| compound | space group | case | theory | result | expt. |
|---|---|---|---|---|---|
| MgZr2Sn | I4/mmm | (100) surface, 4.3 Å film | MACE-MPA-0 (machine-learned potential) | specific surface energy 1.19 J/m² | - |
| orthorhombic Al1 La2 Si1 | Pmc2$_1$ | - | r2SCAN+rVV10+SOC | volume 27.3 Å³ per atom | - |
| monoclinic F5 K1 N2 O2 S1 | P2$_1$/m | substitutional H on the O site ($\mathrm{H_{O}}$) (2-fold site), substituted fraction x = 1/8 | r2SCAN+rVV10 | total magnetization of the cell 1 Bohr magnetons; largest atomic spin magnetic moment 0.312 Bohr magnetons | - |
| monoclinic Al1 Ga5 N6 | Pm | neutral Ga vacancy ($\mathrm{V_{Ga}}$) (site 5 of 5), 24-site supercell | r2SCAN+D3(BJ) | total magnetization of the cell 3 Bohr magnetons; largest atomic spin magnetic moment 0.630 Bohr magnetons | - |
| monoclinic Ag2 Co2 Cu1(001) surface | C2/m | 11.0 Å thick film | HSE06 | total magnetic moment per atom 0.79 μ_B/atom | - |
| Nb5BGe3 | P63/mcm | neutral Ge vacancy, 36-atom cell | r2SCAN+SOC | DOS within ~0.4 eV of E$_F$ 0.467 states/eV per atom | - |
| orthorhombic Al2 Ga1 Hf3 Pd1 Rh2(010) surface | Amm2 | 18.6 Å thick film | r²SCAN | mean nearest-neighbour distance 2.636 angstrom; z$_{max}$ − z$_{min}$ of the slab's atomic positions 17.02 angstrom; shortest interatomic distance 2.539 angstrom | - |
| chalcopyrite AgAlS$_2$ | I-42d | substitutional Sc on the Al site ($\mathrm{Sc_{Al}}$), dopant: Sc, 25% | HSE06 | calculated maximum gap around the Fermi energy 3.090 eV; calculated gap between the highest occupied and lowest unoccupied levels 3.090 eV | undoped AgAlS2 (I-42d): band gap 3.19 eV (single crystal, 300 K, thermoreflectance) |